Crystal; Space group; System; expt.; Method; Remark; Result
zinc-blende HgSe; F-43m; -1.2% biaxial strain in the (001) plane; unstrained HgSe (F-43m): volume 27.98 Å³/atom (diffraction); Stillinger-Weber (force field); -; volume 27.9 Å³/atom
LiFeZrO₄; Imma, No. 74; -; -; r2SCAN meta-GGA; -; largest spin moment on one atom 4.100 μB
Sn2SiGeO8; I-4; -; -; MACE-MPA-0+D3(BJ) (machine-learned potential); -; bulk modulus 210 GPa
zinc-blende SiSn; -; -; -; DFT (PBE); -; formation energy 0.15 eV/atom
NiCu₂; Fm-3m, No. 225; -; -; DFT (PBEsol); -; "lattice constant a 5.382 Å; density 7.915 g/cm³; mean distance to the nearest neighbour 2.330 Å"
Ba₂ZrTiO₆; P4/mmm, No. 123; started as P4/mmm; -; r2SCAN meta-GGA; doubtful: it includes the strain energy of another functional's geometry; formation energy -3.51 eV/atom
NaYF₄; R-3m, No. 166; -; -; DFT (PBE); doubtful; hole mass (harmonic mean over directions) 2.265 m_e
Ca₂In₂O₅; Ima2, No. 46; -0.5% biaxial strain in the (001) plane; -; DFT (PBE); -; "lattice constant a 15.15 Å; lattice constant b 5.903 Å; lattice constant c 5.844 Å; density 4.953 g/cm³; mean distance to the nearest neighbour 2.141 Å; shortest distance from In to its first shell of neighbours 2.050 Å"
Li₂InPb; Fm-3m, No. 225; +1% biaxial strain in the (001) plane; -; PET-MAD-S 1.6 (machine-learned potential); -; volume 20.9 Å³/atom
TiNbC2; R-3m; -; -; DFT (PBE); -; volume 10.8 Å³/atom
Hf₃TiO₈; P4/mmm, No. 123; -; -; DFT (PBE); -; "lattice constant a 3.563 Å; lattice constant c 10.07 Å; density 9.236 g/cm³; mean distance to the nearest neighbour 2.174 Å; shortest distance from Ti to its first shell of neighbours 2.150 Å; longest distance from Ti to its first shell of neighbours 2.150 Å"
rutile-type VF₂; -; -; -; DFT-LDA; -; calculated band gap 0.45 eV